crystal, symmetry, system, lab value, functional, remark, result
GeSi2O6, C222, +1% biaxial strain in the (001) plane, -, LDA, -, unit-cell edge length a 5.162 Å; b 9.075 Å; lattice constant c 5.575 Å; density 2.859 g/cm³; mean nearest-neighbour distance 1.624 Å; minimum first-shell distance around O 1.609 Å
W2Se3S, -, "ultrathin sheet, ε_biax = +2% in plane", -, GGA-PBE, -, electron affinity (EA) 3.9 eV
Mg3ZnSe4, Pm-3m, -, -, GGA-PBEsol, without LO-TO splitting, maximum zone-center phonon frequency (no LO-TO splitting) 251 cm-1
ReSeTe, -, sheet, -, revPBE, -, workfunction 4.0 eV
Sr2AlNbO6, P4/mmm, -, -, GGA-PBE, -, electron effective mass m* 0.88 m0
ScN, P63mc, in the InN lattice, unstrained ScN (Fm-3m): Debye temperature = 721 K, GGA-PBEsol, -, C33 128.5 GPa; C44 58.66 GPa; VRH Poisson's ratio 0.281; longitudinal acoustic velocity (polycrystalline average) 7.334 km/s; v_t (polycrystal) 4.051 km/s; Debye temperature (elastic) 540.2 K
Hf3Zr2N5, Immm, under biaxial strain of +1% in the (100) plane, -, PET-OMAD-S (machine-learned potential), -, energy relative to the unstrained structure 3.366 meV/atom; direction-averaged in-plane stress σ_ip (positive for tension) 4.597 GPa
LiNbS3, R-3, uniaxially strained by -0.75% along [1-100], -, WC, -, m_h* (harmonic average over directions) 0.763 m0
HfVN2, P-6m2, "+2.4% equibiaxial strain in (0001), other strain components zero", -, PET-OMat-S (machine-learned potential), without LO-TO splitting, maximum zone-center phonon frequency (no LO-TO splitting) 631 cm-1
rock-salt TiC, Fm-3m, "+2% uniaxial strain along [001], other dimensions held", -, MACE-MPA-0 (machine-learned potential), -, energy relative to the unstrained structure 7.076 meV/atom; stress along the uniaxial loading direction (positive for tension) 10.73 GPa
Mo3WS5Se3, P3m1, under biaxial strain of +0.8% in the (0001) plane, -, r²SCAN+rVV10, -, computed band gap 0.7 eV
HfZr2TiO8, Pm, -, -, GGA-PBE, -, electron effective mass m* 1.26 m0
MgZn3S2Se2, P3m1, -, -, PET-MAD-S 1.6 (machine-learned potential), -, average volume per atom 22 Å3/atom
Ba3SnTi2O9, Amm2, -, -, r²SCAN, doubtful, m_h* (harmonic average over directions) 1.222 m0
Co10NiIr, P3m1, -, -, WC, -, net magnetic moment μ 1.4 μ_B/atom
alpha-quartz SiO2, P3121, +2.25% biaxial strain in the (0001) plane, "unstrained SiO2 (P3221): highest zone-centre phonon = 1157 cm⁻¹ (1.5 K, infrared reflectivity fit)", Tersoff (force field), without LO-TO splitting, maximum zone-center phonon frequency (no LO-TO splitting) 1215 cm-1